Computed values

| crystal | symmetry | system | method | remark | result | observed |
|---|---|---|---|---|---|---|
| CaAl4As4 | P-3m1 | - | a learned potential, quasi-harmonic to first order, on a structure that the potential relaxed and DFT didn't | - | mean linear thermal expansion at 300 K by a learned potential 6.8 10⁻⁶/K; mean linear thermal expansion from 300 to 1000 K by a learned potential 7.6 10⁻⁶/K; mean Grüneisen parameter at 300 K by a learned potential 0.88; thermal pressure coefficient at 300 K by a learned potential 1.42 MPa/K; thermal expansion along a at 300 K by a learned potential 6.7 10⁻⁶/K; thermal expansion along b at 300 K by a learned potential 6.7 10⁻⁶/K | - |
| SrVF5 | No. 14 | - | r2SCAN+U | - | bulk modulus 65 GPa | - |
| (210) TaNiOs surface | No. 62 | spin-paired calculation | DFT-r2SCAN | - | work function 4.94 eV | - |
| Si3B4O12 | No. 1 | - | DFT-HSE06 | - | theoretical band gap 8.01 eV | - |
| Cs3CuSiPoTe3 | P212121 | - | DFT-HSE06 | - | volume 41.9 Å³ per atom | - |
| BeB2O4 | No. 7 | - | DD-r2SCANH | - | excess of the least direct gap over the band gap by DD-r2SCANH 0.11 eV | - |
| Na2Cd3SnO6 | No. 70 | temperature: 300 | Boltzmann equation in the hybrid HSE06 | - | mean lattice thermal conductivity at 300 K by the Boltzmann equation in HSE06 1.80 W/(m K); lattice thermal conductivity in its worst direction at 300 K by the Boltzmann equation in HSE06 1.45 W/(m K); ratio of the best direction's lattice thermal conductivity to the worst's at 300 K by the Boltzmann equation in HSE06 1.43; mean width of the phonons, as a share of their frequency, at 300 K by the Boltzmann equation in HSE06 4.18 %; share of the lattice thermal conductivity that is tunnelling between modes at 300 K by the Boltzmann equation in HSE06 28.44 % | - |
| Ti2VMoC4 | No. 194 | - | DFT-r2SCAN | - | logarithmic mean energy of the phonons that couple in r2SCAN 35.8 meV; London penetration depth without defects in r2SCAN 97 nm; coherence length without defects in r2SCAN 381 nm; product of λ and the phonons' mean square energy in r2SCAN 904 meV² | - |
| vacancy-ordered double perovskite Cs2PtI6 | - | - | r2SCAN+rVV10 | - | magnetic moment 0.00 μB per atom | - |
| Zn2Sn3O8 | No. 12 | - | r2SCANh | - | formation energy -1.72 eV per atom | - |
| Li4Bi3 | No. 47 | - | DFT-r2SCAN | - | contrast of the reflectance between polarisations at 633 nm 63 points | - |
| BaV2Si4O12 | No. 12 | temperature: 300 | Boltzmann equation in r2SCAN+U | without scattering by spins | mean lattice thermal conductivity at 300 K by the Boltzmann equation in r2SCAN+U 5.84 W/(m K); lattice thermal conductivity in r2SCAN+U at 300 K in the worst direction 2.37 W/(m K); ratio of the lattice thermal conductivity in r2SCAN+U at 300 K in the best direction to that in the worst 3.4 | - |
| PtSn2O6 | P42/mnm | temperature: 300, mass of: Pt, mass: 72.6 | Boltzmann equation in r2SCAN, with Pt's mass set to 72.6 | - | share of the lattice thermal conductivity that is tunnelling between modes at 300 K by the Boltzmann equation in r2SCAN, with one element's mass changed 0.99 %; share of the heat-carrying phonons' scattering that is by four-phonon collisions at 300 K by the Boltzmann equation in r2SCAN, with one element's mass changed 5.6 %; free path beyond which half of the heat is carried at 300 K by the Boltzmann equation in r2SCAN, with one element's mass changed 104.7 nm; lattice thermal conductivity along a at 300 K by the Boltzmann equation in r2SCAN, with one element's mass changed 28.36 W/(m K); lattice thermal conductivity along b at 300 K by the Boltzmann equation in r2SCAN, with one element's mass changed 28.36 W/(m K); lattice thermal conductivity along c at 300 K by the Boltzmann equation in r2SCAN, with one element's mass changed 35.95 W/(m K) | - |
| LaC6O | No. 164 | - | phonons alone in r2SCAN, at 300 K | - | mean free path of electrons at 300 K in r2SCAN 4.8 nm | - |
| (10-12) Sc4ZrP5 surface | No. 194 | - | DFT-PBEsol | - | work function 4.08 eV | - |
| Pb3Cd2O8 | No. 186 | temperature: 900, bands: hse06, carriers: electrons, doping: 19 | AMSET without the carriers' screening of phonons (r2SCAN's bands fitted to HSE06's, with spin-orbit coupling) | - | mobility of electrons at 900 K by AMSET 32 cm²/(V s); mobility of electrons at 900 K by AMSET along the second-best axis 34 cm²/(V s); share of polar phonons in the pure crystal's scattering of electrons at 900 K 99 %; rate at which polar phonons scatter electrons in the pure crystal at 900 K 238.6 per ps; mobility with 10¹⁹ electrons per cm³ at 900 K by AMSET 29 cm²/(V s); conductivity with 10¹⁹ electrons per cm³ at 900 K by AMSET 46 S/cm | - |
| GeSiS4 | No. 115 | - | DFT-HSE06 | - | theoretical band gap 2.47 eV | - |
| Ni14O15 | C2/m | (001) surface | DFT-r2SCAN | - | surface energy 1.46 J/m² | - |
| Ti3O4 | No. 12 | - | r2SCAN+U | - | theoretical Kane energy of the transition across the least direct gap 0.01 eV; theoretical height of the onset of absorption above the band gap 0.48 eV; birefringence at 589 nm 0.286; refractive index at 589 nm 2.39 | - |
| Rb4PbTiO6 | C2/m | temperature: 300 | Boltzmann equation in PET-MAD, on a structure that the potential relaxed and DFT didn't | - | mean width of the phonons, as a share of their frequency, at 300 K by the Boltzmann equation in a learned potential 8.17 % | - |
| (001) Ta4N5 surface | No. 87 | - | DFT-r2SCAN | - | surface energy 1.53 J/m² | - |
| Hg2ZnTe3 | No. 36 | - | Meep, on r2SCAN with the gap of HSE06 | - | wire-grid extinction ratio at 248 nm 24.8 dB; wire-grid transmittance at 248 nm 45 % | - |
| NaCa2ScO4 | No. 139 | - | DFT-r2SCAN | - | volume 12.6 Å³ per atom | - |
| Ba2PtTiO6 | No. 225 | - | DFT-HSE06 | - | theoretical band gap 2.48 eV | - |
| Ca3Hg2Se3 | No. 123 | - | r2SCAN+rVV10 | - | density 6.06 g/cm³; energy above competing phases 44 meV/atom; cohesive energy 3.74 eV/atom; states at Fermi level 0.05 per eV per atom | - |
| Ca2LaAgCu2O6 | P4/mmm | - | r2SCAN, for the best-conducting or the mean polarisation | - | photon energy at which transitions between bands give an ε2 of 1 for the best-conducting or the mean polarisation 0.47 eV; energy of the lowest plasmon for the best-conducting or the mean polarisation 2.00 eV | - |
| MoO2Cl2 | No. 9 | - | r2SCAN with independent particles and HSE06's gap, at 589 nm | - | birefringence at 589 nm, if that lies below the direct gap 0.371; refractive index at 589 nm, if that lies below the direct gap 2.26 | - |
| HfTi2O6 | No. 136 | - | HSE06, of the electrons alone, at long wavelengths | - | birefringence 0.153; refractive index 2.303 | - |
| rock-salt ThGe | - | - | DFT-r2SCAN | - | volume 28.3 Å³ per atom | volume = 27.72 Å³/atom (diffraction) |
| NiAu6 | R-3m | - | DFT-r2SCAN | - | magnetic moment 0.07 μB per atom | - |
| Tc5Si3 | I4/mcm | (100) surface | DFT-PBEsol | - | surface energy 2.47 J/m² | - |
| half-Heusler HfIrSb | - | - | r2SCAN+rVV10 | - | magnetic moment 0.00 μB per atom | - |